Computed values

| Compound | Space group | System | experimental value | Theory | Remark | Result |
|---|---|---|---|---|---|---|
| In2Ga3P5 | Imm2 | -0.8% biaxial strain in the (100) plane | - | DFT (r2SCAN) | - | m_h* (harmonic average over directions) 0.219 mₑ; E_strain 1.536 meV atom⁻¹; average in-plane stress (tensile positive) -1.389 GPa |
| Nb7Mo | P4/mmm | (110)-plane biaxial strain: -0.75% | - | DFT-PBEsol | - | atomic volume 17 Å3/atom |
| Ag3CuRu2 | Amm2 | (001)-plane biaxial strain: -1.5% | - | PBEsol+DMFT | - | maximum long-time d-shell magnetic moment in the paramagnetic phase 0.814 μB; largest instantaneous d-shell moment m_inst 1.719 μB; mass enhancement m*/m 1.750 |
| LiHfNO | Pmmn | - | - | MACE-MPA-0 (machine-learned potential) | - | atomic volume 11 Å3/atom |
| Sc3Cu2Cd | P4/mmm | - | - | DFT-PBEsol | - | single-crystal elastic constant C33 113.9 GPa; single-crystal elastic constant C44 59.69 GPa; Poisson's ratio ν_H in the Hill approximation 0.302; polycrystalline longitudinal elastic wave velocity v_l 4.973 km s⁻¹; transverse sound velocity v_t of the polycrystalline aggregate 2.646 km s⁻¹; Debye temperature from elastic constants 335.6 K |
| In3Al2Ga2N2As5 | Cm | - | - | DFT (r2SCAN) | - | density 5.326 g/cc; avg. NN distance r_NN 2.230 Å; unit cell dimension a 16.85 Å; b 3.932 Å; unit cell dimension c 9.539 Å; interaxial angle β in the conventional cell 111.9 ° |
| SrNiSO6 | P312 | - | - | hybrid DFT (HSE06) | - | calculated direct gap E_g,dir 3.099 eV |
| HfIrGa5 | P4/mmm | - | - | PET-MAD-S 1.6 (machine-learned potential) | - | K_0 98 GPa |
| BrI | Cmcm | initial space group Cmcm | - | HSE06+D3(BJ) | - | calculated bandgap 1.7 eV |
| Hf2Ti2NbN5 | R-3m | (0001)-plane biaxial strain: -1.2% | - | DFT (r2SCAN) | - | unit cell dimension a 3.079 Å; unit cell dimension c 38.32 Å; density 9.750 g/cc; avg. NN distance r_NN 2.173 Å; shortest N–neighbor distance in the first coordination shell 2.123 Å; distance from N to its farthest first-shell neighbor 2.242 Å |
| NaLiZnS2 | P3m1 | +1.5% biaxial strain in the (0001) plane, other dimensions held | unstrained NaLiZnS2 (alloy, P-3m1): band gap = 3.41 eV (UV-Vis transmission) | hybrid DFT (HSE06) | - | calculated bandgap 2.9 eV |
| BeMn4Se3Te2 | Imm2 | - | - | DFT (r2SCAN) | not the ground state | calculated bandgap 0.5 eV |
| C10H6O6 | C2/c | P = 4.5 GPa | - | r2SCAN+rVV10 | - | m_h* (harmonic average over directions) 1.612 mₑ |
| PbGe4Se5 | Immm | - | - | DFT-PBEsol | - | ΔH_f -0.3 eV/atom |
| Sr2CaB6O12 | R-3 | on the lattice of Ba2CaB6O12 | - | DFT (r2SCAN) | - | m_h* (harmonic average over directions) 2.980 mₑ; optical transition energy (median) 11.94 eV |
| Fe3Pt2PdNi6 | Pmm2 | at 2.5 GPa | - | SevenNet-0 (machine-learned potential) | - | atomic volume 12 Å3/atom |